Calculated properties

orthorhombic SnSrO3 (No. 62), +5.4% shear strain between [001] and [010] by r²SCAN → hole mass (harmonic mean over directions) 1.796 m_e, energy relative to the unstrained cell 10.74 meV/atom, shear stress 4.790 GPa
FeScC2 (No. 38), -0.8% biaxial strain in the (001) plane by GGA-PBEsol → orbital moment of the most magnetic element 0.022 μB, energy relative to the unstrained cell 1.215 meV/atom, mean in-plane stress, positive in tension -2.324 GPa
Bi3AgNi4Ca2 (No. 115), on the lattice of Ca2Ni4AgSb3 by GGA-PBEsol (remark: doubtful) → density of states within about 0.2 eV of the Fermi level 0.515 states/eV per atom
C14H6Mn2O6 (No. 2), at 1.5 GPa by r²SCAN+rVV10 (remark: doubtful) → mean electron effective mass 5.65 electron masses
AuKPSe3 (No. 12), -1.2% uniaxial strain along [100] by HSE → longest distance from Se to its first shell of neighbours 2.420 Å, mean transverse strain 0.321 %
GeBr4 (No. 121), at 6 GPa by rVV10 → volume 25.9 Å³ per atom [observed: GeBr4 (P21/c) at ambient pressure: volume 34.68 Å³/atom (93 K, diffraction)]
alpha-ruthenocene (C10H10Ru), +4.5% shear strain between [100] and [001] by LAK (remark: doubtful) → hole mass (harmonic mean over directions) 5.745 m_e
SnGeSi4C4 (Cm) by PET-OMAD-S (machine-learned potential) → volume 13.0 Å³ per atom
HgF (No. 139) by rev-vdW-DF2 → calculated band gap 1.65 eV
SnPb6SSe6 (No. 160) by GGA-PBEsol (remark: doubtful: the gap is so narrow that the bands may be crossed or inverted) → calculated band gap 0.02 eV
Ge7Si5 (No. 6) by GFN1-xTB (tight binding) → volume 23.3 Å³ per atom
Rh2MnLu (No. 47), on the lattice of TiMnRh2 by r²SCAN → density of states within about 0.4 eV of the Fermi level 0.414 states/eV per atom, largest spin moment on one atom 3.806 μB
Co2NiGe (P4/mmm) by MACE-MPA-0 (machine-learned potential) (remark: doubtful: it relaxed to a cell whose proportions differ from the given one's by over 8%) → elastic constant C44 116.8 GPa, Poisson's ratio (Hill average) 0.329, longitudinal speed of sound in a polycrystal 5.704 km/s, transverse speed of sound in a polycrystal 2.880 km/s, elastic Debye temperature 427.3 K
stannite CdCu2SiTe4 (No. 121), -1.5% biaxial strain in the (100) plane by optB88-vdW → calculated smallest direct gap 0.343 eV
WSeTe (No. 164) by r²SCAN+D3(BJ) → volume 22.9 Å³ per atom
MgAs2O6 (No. 113) by HSE → calculated smallest direct gap 1.948 eV